Simulation summary

formula	symmetry	lab value	theory	volume [Å³/atom]
CaNiBN	P4/nmm	-	DFT (r2SCAN)	11.7
HfGeSe	No. 129	volume 18.61 Å³/atom (diffraction)	DFT (r2SCAN)	18.8
CoIn	No. 191	-	DFT (r2SCAN)	17.7
Ta3Mo	No. 71	-	DFT (r2SCAN)	17.4
ordered Zr0.75Ti0.25N	No. 164	-	DFT (r2SCAN)	11.4
Sc5Ti3N8	R-3m	-	DFT (r2SCAN)	10.5
ZnSn3Nb2O9	No. 8	-	DFT (r2SCAN)	14.4
Ba2SiTe4	P21/m	-	r2SCAN+rVV10	37.1
Cu2VO5	No. 58	-	r2SCAN+U	13.1
NaYS2	No. 166	volume 22.49 Å³/atom (302 K, diffraction)	DFT (r2SCAN)	22.6
MoOs3	No. 194	-	DFT (r2SCAN)	14.4
ordered Mg0.2Hg0.8Te	No. 82	-	DFT (r2SCAN)	35.0
cubic Zn2Ti3O8	-	-	r2SCAN+U	11.3
hexacelsian (BaAl2Si2O8)	No. 147	BaAl2Si2O8 (P21/c): volume 14.35 Å³/atom (diffraction)	DFT (r2SCAN)	14.6
La3CoZn	No. 12	-	DFT (r2SCAN)	26.7
cubic spinel CdCr2O4	-	volume 11.34 Å³/atom (diffraction)	r2SCAN+U	11.5
ScIn3S6	No. 141	-	r2SCAN+rVV10	23.4
BaSm2CoO5	No. 71	volume 14.54 Å³/atom (diffraction)	r2SCAN+U	14.5
Dy3Cu3Sb4	No. 220	-	hybrid DFT (HSE06)	21.7
Mg2Ga2Te2S3	No. 164	-	hybrid DFT (HSE06)	25.2
Mg2InN	No. 59	-	hybrid DFT (HSE06)	16.7
Cd3Te2Se	Cc	-	r2SCAN+rVV10	32.4
ordered Hf0.5Ti0.5O2	No. 18	-	r2SCANh	11.2
LiNbO3-type ZnTiO3	No. 161	-	hybrid DFT (HSE06)	10.2